DFT results

cubic Co2VSi (space group Fm-3m, #225), lattice fixed to that of Co2FeSi / RPBE (remark: without LO-TO splitting) / top optical phonon: 314 cm⁻¹
rhombohedral LiAgCl2 (space group R-3m, #166), [1-100] axis strained by +1.6%, remaining dimensions unchanged / SevenNet-l3i5 (machine-learned potential) (remark: without LO-TO splitting) / top optical phonon: 245 cm⁻¹
NaBiTi2O6 (space group P4mm) / MACE-MPA-0 (machine-learned potential) (remark: doubtful: it relaxed to a cell whose proportions differ from the given one's by over 8%; without LO-TO splitting) / top optical phonon: 785 cm⁻¹
cubic WNi2Al (space group Fm-3m, #225) / DFT-LDA (remark: without LO-TO splitting) / top optical phonon: 316 cm⁻¹
orthorhombic ordered MnP0.5As0.5 (space group Pmn2_1, #31) / MACE-MPA-0 (machine-learned potential) (remark: without LO-TO splitting) / top optical phonon: 332 cm⁻¹
Si2GeSn (space group P-4m2), -2% biaxial strain in the (001) plane / GFN1-xTB (tight binding) (remark: without LO-TO splitting) / top optical phonon: 355 cm⁻¹
cubic strontium disilicide, (001) biaxial strain, ε = +1.5% / DFT (PBEsol) (remark: without LO-TO splitting) / top optical phonon: 417 cm⁻¹
hexagonal Tl3I2Br (space group P-6m2, #187) / MACE-MPA-0 (machine-learned potential) (remark: without LO-TO splitting) / top optical phonon: 119 cm⁻¹
Mg3Zn2CdSe6 (space group P31m) / DFT (PBEsol) (remark: without LO-TO splitting) / top optical phonon: 290 cm⁻¹
orthorhombic ordered Ba0.5Sr0.5RuO3 (space group Amm2, #38) / SevenNet-l3i5 (machine-learned potential) (remark: without LO-TO splitting) / top optical phonon: 549 cm⁻¹
InGaP2 (space group P3m1), -1.2% biaxial strain in the (0001) plane / PET-MAD-S 1.6 (machine-learned potential) (remark: without LO-TO splitting) / top optical phonon: 358 cm⁻¹ [experiment: unstrained InGaP2 (alloy, F-43m): highest zone-centre phonon = 372 cm⁻¹ (infrared transmission)]
rhombohedral Hf2Ti2VN5 (space group R3m, #160) / SevenNet-0 (machine-learned potential) (remark: without LO-TO splitting) / top optical phonon: 538 cm⁻¹
trigonal PdFe2Co (space group P3m1, #156) / MACE-MPA-0 (machine-learned potential) (remark: without LO-TO splitting) / top optical phonon: 222 cm⁻¹
tetragonal Li2HCl (space group P4/mbm, #127) / PET-OMAD-S (machine-learned potential) (remark: without LO-TO splitting) / top optical phonon: 890 cm⁻¹
trigonal ordered Si0.5Ge0.5 (space group P3m1, #156), [0001] axis strained by +2%, remaining dimensions unchanged / PET-OMAD-S (machine-learned potential) (remark: without LO-TO splitting) / top optical phonon: 465 cm⁻¹ [experiment: Si0.5Ge0.5 (diamond-type random alloy, Fd-3m): highest zone-centre phonon = 490 cm⁻¹ (film, 300 K, Raman scattering)]
Ge3SiO8 (space group P2), +1.5% uniaxial strain along [100] / DFT (PBE) (remark: without LO-TO splitting) / top optical phonon: 777 cm⁻¹
hexagonal ordered Sn1.5Ge1.5N4 (space group P-6, #174) / DFT (PBEsol) (remark: without LO-TO splitting) / top optical phonon: 842 cm⁻¹
MgMn (space group Pm-3m), on the lattice of LiMg / AM05 (remark: without LO-TO splitting) / top optical phonon: 232 cm⁻¹
tetragonal strontium tin oxide (space group I4/mcm, #140), lattice fixed to that of SrTiO3 / DFT (PBE) (remark: without LO-TO splitting) / top optical phonon: 873 cm⁻¹
Ga3PAsSb (space group Imm2) / DFT (r2SCAN) (remark: without LO-TO splitting) / top optical phonon: 339 cm⁻¹
monoclinic Si3N2P2 (space group P2_1/m, #11) / DFT (PBEsol) (remark: without LO-TO splitting) / top optical phonon: 992 cm⁻¹
cubic sodium antimony hexafluoride (space group Fm-3m, #225) / DFT (PBEsol) (remark: without LO-TO splitting) / top optical phonon: 628 cm⁻¹
boron nitride, sheet, isotropic in-plane strain of +2% / Tersoff (force field) (remark: without LO-TO splitting) / top optical phonon: 1544 cm⁻¹
3R-copper indium oxide, -1% uniaxial deformation along [0001] / DFT (r2SCAN) (remark: without LO-TO splitting) / top optical phonon: 681 cm⁻¹ [experiment: unstrained CuInO2 (3-layer polytype, R-3m): highest zone-centre phonon = 678 cm⁻¹ (powder, Raman)]
trigonal Cu6S3SeTe2 (space group P3m1, #156) / PET-OMat-S (machine-learned potential) (remark: without LO-TO splitting) / top optical phonon: 327 cm⁻¹
L12 Pt3Sn (space group Pm-3m, #221), (110) biaxial strain, ε = -2.25% / DFT (PBEsol) (remark: without LO-TO splitting) / top optical phonon: 188 cm⁻¹
ZrO2 (space group P42/nmc), -3.6% biaxial strain in the (001) plane / DFT (PBE) (remark: without LO-TO splitting) / top optical phonon: 693 cm⁻¹ [experiment: unstrained ZrO2 (tetragonal, P42/nmc): highest zone-centre phonon = 648 cm⁻¹ (powder, Raman spectroscopy)]
monoclinic ordered Cd0.25Zn0.75O (space group Cm, #8) / MACE-MPA-0 (machine-learned potential) (remark: without LO-TO splitting) / top optical phonon: 507 cm⁻¹
monoclinic Hf2ZrS6 (space group C2/m, #12), (001) biaxial strain, ε = -3% / PBE+D3(BJ) (remark: without LO-TO splitting) / top optical phonon: 341 cm⁻¹
MnPbO4 (space group Cmmm) / PET-OMat-S (machine-learned potential) (remark: without LO-TO splitting) / top optical phonon: 632 cm⁻¹
ZrTe (space group P-6m2), -0.75% biaxial strain in the (0001) plane / DFT (PBE) (remark: without LO-TO splitting) / top optical phonon: 201 cm⁻¹
cubic LuPdZnAl (space group F-43m, #216) / DFT (PBE) (remark: without LO-TO splitting) / top optical phonon: 203 cm⁻¹